{"formula": "orthorhombic Au3Co3Sn2", "sg": "Amm2", "xc": "MACE-MPA-0 (machine-learned potential)", "volume [Å³ per atom]": 17}
{"formula": "YMn4Ni5In2", "sg": "P4/mbm", "xc": "DFT (PBE)", "volume [Å³ per atom]": 15}
{"formula": "Hf4ZrN5", "sg": "R-3m", "case": "at 15 GPa", "xc": "DFT (PBEsol)", "volume [Å³ per atom]": 11}
{"formula": "cubic CuGaNi4Se8", "sg": "F-43m", "case": "+0.75% biaxial strain in the (110) plane", "xc": "DFT (PBEsol)", "volume [Å³ per atom]": 18}
{"formula": "tetragonal platinum difluoride", "sg": "P42/mnm", "xc": "DFT (PBEsol)", "volume [Å³ per atom]": 14}
{"formula": "rhombohedral ordered Sn0.6Ge0.3Si0.1", "sg": "R3m", "case": "+1.6% biaxial strain in the (0001) plane", "xc": "DFT (PBE)", "volume [Å³ per atom]": 32}
{"formula": "monoclinic AlBiO6Sc2", "sg": "Cm", "xc": "MACE-MPA-0 (machine-learned potential)", "volume [Å³ per atom]": 12}
{"formula": "bct tin", "sg": "I4/mmm", "xc": "DFT (r2SCAN)", "volume [Å³ per atom]": 27, "experimental value": "volume = 29.51 Å³/atom (diffraction)"}
{"formula": "hexagonal Ag2AuIn", "sg": "P-6m2", "xc": "DFT (r2SCAN)", "volume [Å³ per atom]": 19}
{"formula": "monoclinic Ni3Sn4", "sg": "C2/m", "xc": "DFT (PBEsol)", "volume [Å³ per atom]": 17, "experimental value": "volume = 17.86 Å³/atom (diffraction)"}
{"formula": "orthorhombic O5TaV", "sg": "Cmmm", "case": "at 3 GPa", "xc": "CHGNet 0.3.0 (machine-learned potential)", "volume [Å³ per atom]": 17, "experimental value": "O5TaV (Pnma) at ambient pressure: volume = 16.19 Å³/atom (diffraction)"}
{"formula": "cubic AgF3Rb", "sg": "Pm-3m", "case": "started as I4/mcm", "xc": "DFT (LDA)", "volume [Å³ per atom]": 15, "experimental value": "AgF3Rb (I4/mcm): volume = 16.94 Å³/atom (diffraction)"}
{"formula": "monoclinic AgCuZr4", "sg": "C2/m", "case": "+2.25% biaxial strain in the (010) plane", "xc": "MACE-MPA-0 (machine-learned potential)", "volume [Å³ per atom]": 21}
{"formula": "δ-MoN", "sg": "P63mc", "xc": "PET-OMat-S (machine-learned potential)", "volume [Å³ per atom]": 10, "experimental value": "volume = 10.01 Å³/atom (diffraction)"}
{"formula": "monoclinic AlB5N6", "sg": "Cm", "xc": "rev-vdW-DF2", "volume [Å³ per atom]": 9}
{"formula": "rhombohedral AsGePZn", "sg": "R3m", "xc": "DFT (PBE)", "volume [Å³ per atom]": 22}